Computed values

- LuMgPb in I4/mmm: r²SCAN formation energy -0.44 eV per atom
- monoclinic Ti3Pb2O8 in P21/m, No. 11: r²SCANh, of the electrons alone, at long wavelengths birefringence 0.085, refractive index 2.288
- monoclinic NiW2P3 in C2/m, No. 12: r²SCAN, from the optical spectrum plasma energy of the free electrons 2.84 eV
- monoclinic Ba2CuP2O8 in C2/m, No. 12: r²SCAN+U volume 16.0 Å³ per atom
- trigonal InAs4Te7 in P-3m1, No. 164: r²SCAN+rVV10 density 6.39 g/cm³, energy above competing phases 53 meV/atom, cohesive energy 2.74 eV/atom, states at Fermi level 0.26 per eV per atom
- monoclinic PbSrO2 in P21/m, No. 11, temperature: 300: HSE06+D3 lattice thermal conductivity in its best direction at 300 K by the Boltzmann equation in HSE06 8.19 W/(m K), mean lattice thermal conductivity with one isotope of each element at 300 K by the Boltzmann equation in HSE06 4.55 W/(m K), share of the heat-carrying phonons' scattering that is by four-phonon collisions at 300 K by the Boltzmann equation in HSE06 4.9 %, free path beyond which half of the heat is carried at 300 K by the Boltzmann equation in HSE06 22.4 nm, lattice thermal conductivity along a at 300 K by the Boltzmann equation in HSE06 4.00 W/(m K), lattice thermal conductivity along b at 300 K by the Boltzmann equation in HSE06 8.19 W/(m K)
- catangasite (TaGa3Ca3Si2O14), (10-10) surface plane: r²SCAN ionization energy 6.73 eV
- monoclinic Fe3Se4S2 (1 0 2) surface in Pm, No. 6, no spin: r²SCAN (remark: may be polar) surface energy 1.09 J/m²
- Hf3NbC4 in Pm-3m: r²SCAN density 11.56 g/cm³, energy above competing phases 9 meV/atom, cohesive energy 7.98 eV/atom, states at Fermi level 0.19 per eV per atom
- tetragonal Pd8Fe3 (1 0 5) surface in I4/mmm, No. 139: r²SCAN surface energy 1.81 J/m²
- WC-type NbN in P-6m2: r²SCAN bulk modulus 332 GPa; vs lab value: NbN (hexagonal epsilon-NbN, P63/mmc): bulk modulus = 373.3 GPa (ceramic, 300 K, ultrasonic interferometry)
- monoclinic LiAsO3 in C2/c, No. 15, temperature: 300: Boltzmann equation in the hybrid HSE06 (remark: relaxed again to a volume 8% larger than its try's) mean lattice thermal conductivity at 300 K by the Boltzmann equation in HSE06 4.41 W/(m K), lattice thermal conductivity in its worst direction at 300 K by the Boltzmann equation in HSE06 3.28 W/(m K), ratio of the best direction's lattice thermal conductivity to the worst's at 300 K by the Boltzmann equation in HSE06 1.97, mean width of the phonons, as a share of their frequency, at 300 K by the Boltzmann equation in HSE06 2.77 %, share of the lattice thermal conductivity that is tunnelling between modes at 300 K by the Boltzmann equation in HSE06 11.78 %